Calculated properties

scandium telluride (Sc3Te4) (Pbam), S-for-Te substitution (4-fold site), 1 out of 16 | r²SCAN | lattice constant a: 6.802 Å | lattice constant b: 14.23 Å | lattice constant c: 4.136 Å | mean distance from the doped site to its 4 nearest neighbours: 2.624 Å | change in volume per atom: -1.532 %
Zn7SSe6 (Imm2) | r²SCAN | lattice constant a: 3.978 Å | lattice constant b: 27.86 Å | lattice constant c: 5.622 Å
orthorhombic calcium fluoride, Ti-for-Ca substitution, 1 out of 8 | r²SCAN | lattice constant a: 5.910 Å | lattice constant b: 3.551 Å | lattice constant c: 6.980 Å | mean distance from the doped site to its 7 nearest neighbours: 2.231 Å | change in volume per atom: -1.083 %
barium strontium oxide (Ba2SrO3) (Fddd), N-for-O substitution (site 1 of 2), 1 out of 12 | r²SCAN | lattice constant a: 7.732 Å | lattice constant b: 10.74 Å | lattice constant c: 23.16 Å | mean distance from the doped site to its 6 nearest neighbours: 2.759 Å | change in volume per atom: 0.787 %
copper lead fluoride (CuPbF6) (R-3) | r²SCAN | lattice constant a: 5.257 Å | lattice constant c: 14.19 Å | density: 5.644 g/cm³ | mean distance to the nearest neighbour: 1.981 Å | shortest distance between two atoms: 1.963 Å
TiTaRuAl5 (P4/mmm) | r²SCAN | lattice constant a: 3.807 Å | lattice constant c: 8.426 Å
yttrium cobalt silicide (YCo2Si2) (I4/mmm), Fe-for-Co substitution, Fe doping level: 25% | r²SCAN | lattice constant a: 3.880 Å | lattice constant c: 9.635 Å | mean distance from the doped site to its 4 nearest neighbours: 2.238 Å | change in volume per atom: 0.482 %
monoclinic WO3 (P21/c) | r²SCAN | lattice constant a: 7.621 Å | lattice constant b: 7.396 Å | lattice constant c: 10.69 Å | β of the conventional cell: 134.4 °; vs experiment: a = 7.297, b = 7.528, c = 7.68 Å (monoclinic, powder, P21/n setting, XRD Rietveld refinement, on the paper's own axes)